{"formula": "InGa2AlAs4", "sg": "Cm", "xc": "r²SCAN", "lowest q = 0 optical phonon frequency ν_opt (minus sign if imaginary) [cm^-1]": 54.48}
{"formula": "Ta5Cr", "sg": "P4/mmm, No. 123", "xc": "GGA-PBEsol", "N(E) within ~0.2 eV of EF [states/eV per atom]": 1.214}
{"formula": "FePt", "sg": "P4/mmm, No. 123", "case": "using the TaPt cell parameters", "xc": "r²SCAN", "N(E) within ~0.2 eV of EF [states/eV per atom]": 0.695, "⟨vF⟩ [10⁵ m/s]": 5.235, "near-EF spin polarization [%]": -54.73, "highest spin magnetic moment among all atomic sites [μ_B]": 3.362, "expt.": "FePt (P4/mmm): ordered moment = 2.8 μB (for Fe, by neutron diffraction, on a bulk sample)"}
{"formula": "KCd2BO3BrCl", "sg": "R3", "case": "on the lattice of RbCd2BO3BrCl", "xc": "Hartree-Fock", "theoretical direct gap Eg,dir [eV]": 11.19}
{"formula": "Ti2WNi", "sg": "P4/mmm", "xc": "EAM (force field)", "remark": "doubtful: it relaxed to a cell whose proportions differ from the given one's by over 8%", "bulk modulus K [GPa]": 163}
{"formula": "YNiGe", "sg": "P63/mmc, No. 194", "xc": "HSE", "theoretical E_gap [eV]": 0.0}
{"formula": "ZrRuIr6", "sg": "P4/mmm, No. 123", "xc": "GGA-PBEsol", "N(E) within ~0.2 eV of EF [states/eV per atom]": 0.793, "GH [GPa]": 197.6, "E_Hill [GPa]": 493.1, "elastic constant C11 [GPa]": 590.5, "elastic constant C12 [GPa]": 140.9, "elastic constant C13 [GPa]": 235.6}
{"formula": "Sr4GeTe5", "sg": "I4/mmm, No. 139", "case": "using the Sr4SnTe5 cell parameters", "xc": "r2SCAN+SOC", "theoretical direct gap Eg,dir [eV]": 1.187}